Calculated properties

Crystal, Symmetry, Functional, Remark, Result, lab value
tetragonal CdCl₂ (cadmium dichloride), I4̄2d, MACE-MPA-0 (machine-learned potential), doubtful: it relaxed to a cell whose proportions differ from the given one's by over 8%, elastic constant C44 3.63 GPa; VRH Poisson's ratio 0.319; v_L (polycrystal) 1.659 km/s; isotropic aggregate V_S 0.856 km/s; Debye temperature (elastic) 86.39 K, -
tetragonal HfN₃Zr₂, I4/mmm, PET-OMat-S (machine-learned potential), -, elastic constant C44 100.7 GPa; VRH Poisson's ratio 0.270; v_L (polycrystal) 6.669 km/s; isotropic aggregate V_S 3.742 km/s; Debye temperature (elastic) 541.8 K, -
rhombohedral AlNi₂O₆V, R3, MACE-MPA-0 (machine-learned potential), -, elastic constant C44 77.56 GPa; VRH Poisson's ratio 0.313; v_L (polycrystal) 7.783 km/s; isotropic aggregate V_S 4.058 km/s; Debye temperature (elastic) 634.9 K, -
tetragonal CoCuNi₆, P4/mmm, EAM (force field), -, elastic constant C44 118.6 GPa; VRH Poisson's ratio 0.298; v_L (polycrystal) 5.618 km/s; isotropic aggregate V_S 3.011 km/s; Debye temperature (elastic) 449.6 K, -
rhombohedral MnGeO₃ (manganese metagermanate), R3c, PET-OMat-S (machine-learned potential), -, elastic constant C44 80.48 GPa; VRH Poisson's ratio 0.269; v_L (polycrystal) 7.134 km/s; isotropic aggregate V_S 4.013 km/s; Debye temperature (elastic) 609.4 K, "MnGeO3 (ilmenite structure, R-3): longitudinal speed of sound = 6.96 km/s (polycrystal), transverse speed of sound = 3.61 km/s (polycrystal); MnGeO3 (orthopyroxene (enstatite type), Pbca): Debye temperature = 230 K (calorimetric, from heat capacity between 15.6 and 29 K)"
fcc copper, -, GGA-PBE, -, elastic constant C44 74.13 GPa; VRH Poisson's ratio 0.340; v_L (polycrystal) 4.780 km/s; isotropic aggregate V_S 2.351 km/s; Debye temperature (elastic) 341.5 K, "C44 = 75.3 GPa, Poisson's ratio = 0.34 (polycrystal, 295 K), longitudinal speed of sound = 4.7 km/s (polycrystal, 293 K), transverse speed of sound = 2.294 km/s (fcc, resonant ultrasound spectroscopy), Debye temperature = 315 K (3-layer polytype, calorimetric, Debye curve matched to heat capacity at half of 3R)"
trigonal C₃Si₃Sn₂, P3m1, SevenNet-l3i5 (machine-learned potential), doubtful: it relaxed to a cell whose proportions differ from the given one's by over 8%, elastic constant C44 46.49 GPa; VRH Poisson's ratio 0.281; v_L (polycrystal) 6.006 km/s; isotropic aggregate V_S 3.314 km/s; Debye temperature (elastic) 446.9 K, -
wurtzite indium monoarsenide, P6₃mc, PBE+D4, doubtful, elastic constant C44 19.53 GPa; VRH Poisson's ratio 0.320; H_V (empirical estimate) 3.340 GPa; v_L (polycrystal) 3.891 km/s; isotropic aggregate V_S 2.002 km/s; Debye temperature (elastic) 218.4 K, "InAs (F-43m): Poisson's ratio = 0.3, longitudinal speed of sound = 4.35 km/s, transverse speed of sound = 2.35 km/s, Debye temperature = 249 K (bulk value); InAs (zinc blende, F-43m): microindentation hardness = 330 kgf/mm², or 3.24 GPa (20 g load, PMT-3 microhardness tester)"
D022 titanium trialuminide, -, EAM (force field), doubtful: it relaxed to a cell whose proportions differ from the given one's by over 8%, elastic constant C44 24.45 GPa; VRH Poisson's ratio 0.316; v_L (polycrystal) 4.922 km/s; isotropic aggregate V_S 2.553 km/s; Debye temperature (elastic) 330.3 K, "C44 = 92 GPa (tetragonal, single crystal), Poisson's ratio = 0.16 (single crystal), Debye temperature = 681 K (single crystal, 295 K, from elastic constants, ultrasonic velocities)"
fcc metallic silver, -, DFT-LDA, -, elastic constant C44 58.81 GPa, "C44 = 46.1 GPa (A1, single crystal, 298 K, adiabatic)"
rhombohedral Au₃S₃Sb, R3c, PET-OMat-S+D3(BJ) (machine-learned potential), -, elastic constant C44 26.23 GPa; VRH Poisson's ratio 0.342; v_L (polycrystal) 2.818 km/s; isotropic aggregate V_S 1.382 km/s; Debye temperature (elastic) 166.5 K, -
epsilon-TiH2, I4/mmm, PET-OMat-S (machine-learned potential), -, elastic constant C44 1.05 GPa; VRH Poisson's ratio 0.465; v_L (polycrystal) 6.087 km/s; isotropic aggregate V_S 1.555 km/s; Debye temperature (elastic) 273.9 K, -
AgS, F-43m, PBE+D3(BJ), -, elastic constant C44 5.61 GPa; VRH Poisson's ratio 0.485; v_L (polycrystal) 3.665 km/s; isotropic aggregate V_S 0.619 km/s; Debye temperature (elastic) 74.80 K, -
rhombohedral ordered Mg₀.₈Zn₀.₂O, R3̄m, rigid-ion Morse (force field), -, elastic constant C44 99.94 GPa; VRH Poisson's ratio 0.251; v_L (polycrystal) 8.516 km/s; isotropic aggregate V_S 4.911 km/s; Debye temperature (elastic) 768.4 K, -
fcc elemental ruthenium, -, LAK, -, elastic constant C44 230.3 GPa; VRH Poisson's ratio 0.244; v_L (polycrystal) 6.562 km/s; isotropic aggregate V_S 3.819 km/s; Debye temperature (elastic) 521.6 K, "Ru (P63/mmc): longitudinal speed of sound = 6.534 km/s (298 K); Ru (hcp, P63/mmc): Poisson's ratio = 0.25 (298 K, annealed), transverse speed of sound = 3740 m/s, or 3.74 km/s; Ru (hexagonal, P63/mmc): Debye temperature = 600 K (approximate)"
L12 TaIr3, Pm-3m, r2SCAN meta-GGA, -, elastic constant C44 266.8 GPa; VRH Poisson's ratio 0.233; v_L (polycrystal) 5.471 km/s; isotropic aggregate V_S 3.230 km/s; Debye temperature (elastic) 433.3 K, -